When the (001) surface of Fe2IrRh6 (C2/m) (12.9 Å film) is calculated with DFT-LDA (remark: doubtful: it includes the strain energy of another functional's geometry), the surface energy σ is 2.86 J/m2.
When a neutral rhodium-on-manganese antisite defect (Rh(Mn)) in a sheet of RhMn3Te8 (36-atom host supercell) is calculated with HISS (remark: doubtful: this k-mesh is coarse for a metal), the E_vac − EF is 5.06 eV.
We ran DFT (PBEsol) on an oxygen substitutional on fluorine (O(F)) in rubidium hexafluorozirconate (Rb2ZrF6) (P-3m1) (1 of 18 replaced) and found that its substitution energy E_sub is 4.15 eV.
We ran mBEEF on a neutral cadmium vacancy defect (Vac(Cd)) (next to 3 Se and 1 Te) in Cd3ZnSe2Te2 (R3m) (relative to the pure elements, supercell of 32 atoms) (remark: doubtful: it includes the strain energy of another functional's geometry) and found that its formation energy E_f is 3.39 eV.
When a nitrogen substitutional on phosphorus (N(P)) (site 3 of 3) in In5GaP3As3 (Pmm2) (1 of 6 replaced) is calculated with HSE06 hybrid DFT, the substitution energy E_sub is 1.71 eV.
We ran r2SCAN+rVV10 on the (100) surface plane of TaNiGe (Pnma) (film thickness 9.3 Å) and found that its DOS within ~0.2 eV of EF is 0.863 states/eV per atom.
We ran r2SCAN meta-GGA on Mg3FeAl9Si5 (P-62m) and found that its DOS within ~0.4 eV of EF is 0.209 states/eV per atom.
We ran DFT (PBEsol) on PdAu2Ag5 (Pbam) and found that its compression modulus is 142 GPa.
We ran r2SCAN+rVV10 on HfRe2S3Se2Te (Cm) (remark: doubtful: the cell and its end members may not have kept one structure) and found that its Hf3S3Se2Te–Re3S3Se2Te mixing energy (Cm endmembers as reference) is -99.89 meV per atom.
We ran r2SCAN meta-GGA on a lead substitutional on aluminum (Pb(Al)) (next to 6 Al, 3 Hf and 3 Nb) in Hf3NbAl2C2 (P3m1) (1 of 8 replaced) and found that its DOS within ~0.4 eV of EF is 0.298 states/eV per atom.
We ran DFT (PBEsol) on the (001) surface plane of ZnVO3 (P-1) (film thickness 10.0 Å) and found that its surface energy σ is 0.47 J/m2.
We ran DFT-LDA on NbCoGe (F-43m) and found that its CBM effective mass is 0.23 m₀.
We ran r2SCAN meta-GGA on cotunnite-type CaH2 (Pnma) and found that its average volume per atom is 11.8 Å^3/atom. In experiments on it, the volume is 12.25 Å³/atom (150 K, diffraction).
We ran BEEF-vdW on ordered Sr2.5Ca0.5Zn2 (P4/mmm) and found that its calculated energy band gap is 0.00 eV.
We ran HSE06 hybrid DFT on the (10-10) surface of Co2NiGa3 (P-3m1) (7.0 Å film) (remark: doubtful) and found that its E_vac − EF is 4.39 eV.
We ran HSE12+SOC on a nanosheet of HgB2C8N8 (P-3m1) (1 ML) and found that its calculated energy band gap is 6.91 eV.